First-principles data

crystal  space group  system  functional  remark  result  measured
tetragonal InNdOS  P4/nmm  -  MACE-MPA-0 (machine-learned potential)  -  lowest ω_opt(Γ) (< 0 if imaginary) -96.89 cm-1  -
cubic Ni3Si (trinickel silicide)  Pm-3m  -  DFT-PBE  without LO-TO splitting  top zone-centre optical mode 318 cm-1  -
NbTe2 (niobium(IV) telluride)  -  nanosheet  DFT-r2SCAN  -  density of states within about 0.2 eV of the Fermi energy 0.971 states/eV per atom  -
tetragonal Bi6YNa  P4/mmm  uniaxial [001] strain of +2.25%  PET-OMAD-S (machine-learned potential)  -  ΔE vs. the undeformed cell 0.953 meV atom⁻¹; tension-positive uniaxial stress 0.470 GPa  -
monoclinic TiSnPb2O6  Pm  -  DFT-PBE  -  hole conductivity effective mass (directional harmonic mean) 0.627 m_e; total-energy difference E − E_Pmm2 7.31 meV atom⁻¹  -
MgAl2O4  R3m  -0.5% biaxial strain in the (0001) plane  rigid-ion Morse (force field)  -  ΔE vs. the undeformed cell 0.628 meV atom⁻¹; direction-averaged in-plane stress σip (positive for tension) -2.175 GPa  -
B11 AuTi  -  -  DFT-PBEsol  -  bulk resistivity × MFP, basal plane 11.24 10⁻¹⁶ Ω m²; ρλ figure of merit for c-axis transport 25.83 10⁻¹⁶ Ω m²  -
tetragonal In2Zr3Sr3N2  P-4m2  -2.4% (001) biaxial strain  DFT-PBEsol  -  density of states within about 0.2 eV of the Fermi energy 0.539 states/eV per atom; ΔE vs. the undeformed cell 13.79 meV atom⁻¹; direction-averaged in-plane stress σip (positive for tension) -4.283 GPa  -
monoclinic MgSiO3 (magnesium metasilicate)  C2/m  +1% (001) biaxial strain  DFT (LDA)  -  calculated min. direct gap 4.202 eV  unstrained MgSiO3 (enstatite, Pbca): band gap 8.8 eV (300 K, normal-incidence specular reflectance)
rhombohedral SnAlLi5Ag  R3m  uniaxial [0001] strain of -0.8%  DFT-PBEsol  -  unit-cell parameter a 4.553 Å; unit cell dimension c 22.07 Å; ρ_calc 3.624 g cm⁻³; nearest-neighbor distance averaged over all atoms 2.710 Å; shortest center-to-vertex distance in the Al coordination polyhedron 2.618 Å; longest Al bond length in the first coordination shell 2.793 Å  -
tetragonal ZrHf2C3  I4/mmm  -  DFT (LDA)  -  density of states within about 0.2 eV of the Fermi energy 0.141 states/eV per atom  -
tetragonal NbTiC2  P4/mmm  at a pressure of 1.5 GPa  DFT-PBE  -  volumetric strain -0.534 %  -
cubic HfO2  Fm-3m  -  DFT-HSE06  -  calculated E_gap 5.39 eV  HfO2 (monoclinic, P21/c): band gap 5.8 eV
InAlP2  P3m1  -  PBE0@PBE  -  calculated min. direct gap 3.058 eV  In0.5Al0.5P (zincblende random alloy, F-43m): smallest direct gap 2.6 eV (film, low-temperature optical absorption)
trigonal NbZr2O6  P-3m1  -  SevenNet-0 (machine-learned potential)  -  bulk elastic modulus 213 GPa  -
HfZrSi2O8  Immm  -  RPBE  -  hole conductivity effective mass (directional harmonic mean) 1.779 m_e  -
trigonal Al3PAs2  P3m1  -  GFN1-xTB (tight binding)  -  lowest ω_opt(Γ) (< 0 if imaginary) 45.73 cm-1  -
orthorhombic Ti2N2S  Cmc21  -  SevenNet-l3i5+D3(BJ) (machine-learned potential)  -  formation enthalpy -1.28 eV/atom  -
hexagonal W3NbS8  P-6m2  -2.4% (0001) biaxial strain  GFN1-xTB (tight binding)  -  volume per atom 16.3 Å3/atom  -
orthorhombic Al2WB2  Imm2  -  DFT-PBEsol  -  volume per atom 12.4 Å3/atom  -
WTiO4  Cmmm  +2% uniaxial strain along [010]  DFT-PBEsol  -  unit-cell parameter a 6.636 Å; lattice constant b 6.995 Å; unit cell dimension c 2.814 Å; ρ_calc 7.518 g cm⁻³; nearest-neighbor distance averaged over all atoms 1.981 Å; shortest center-to-vertex distance in the Ti coordination polyhedron 1.957 Å  -
trigonal Al3In3PAs5  P3m1  -  PET-OMAD-S (machine-learned potential)  -  volume per atom 25.0 Å3/atom  -
tetragonal ZrHf2O6  I4/mmm  at a pressure of 4 GPa  DFT-PBE  doubtful  hole conductivity effective mass (directional harmonic mean) 0.716 m_e  -
hexagonal InCuAgPt3  P-6m2  at a pressure of 2.5 GPa  DFT-PBEsol  -  calculated E_gap 0.00 eV  -